Simulation summary

According to rSCAN, orthorhombic Al2SrSe4 [Cccm] (remark: doubtful) has an electron effective mass of 0.55 m_e.
According to TPSS, orthorhombic Mo2TaHfSi4 [Pmmm] (remark: doubtful: it includes the strain energy of another functional's geometry) has an E_form of -0.24 eV per atom.
At the MACE-MPA-0 (machine-learned potential) level, TaNb3N4 [P-6m2] (+1.5% biaxial strain in the (10-10) plane) shows an energy relative to the unstrained structure of 9.812 meV per atom and a mean in-plane stress (negative in compression) of 9.516 GPa.
At the GW (G₀W₀@PBE) level, monoclinic Al5ScN6 [C2/m] shows a calculated direct gap Eg,dir of 4.922 eV.
According to GGA-PBE, cuprite cuprous oxide (remark: without LO-TO splitting) has a highest-frequency Γ mode without LO–TO splitting of 618 cm⁻¹. Measurements on it find a highest zone-centre phonon of 605 cm⁻¹ (cuprite, single crystal, infrared reflectance with Kramers-Kronig transformation).
At the GGA-PBE level, rhombohedral NbCuO3 [R-3] (remark: doubtful: it includes the strain energy of another functional's geometry) shows a relative energy E_rel (reference: R-3c structure) of 9.65 meV per atom.
At the optB88-vdW level, cubic InCuRb2F6 [Fm-3m] shows an electronic density of states near the Fermi level (within about 0.2 eV) of 0.457 states/eV per atom.
At the AM05 level, tetragonal ordered Hf0.75Zr0.25O2 [P-4m2] (under biaxial strain of +1.6% in the (100) plane, other dimensions fixed) shows an electron effective mass of 0.97 m_e.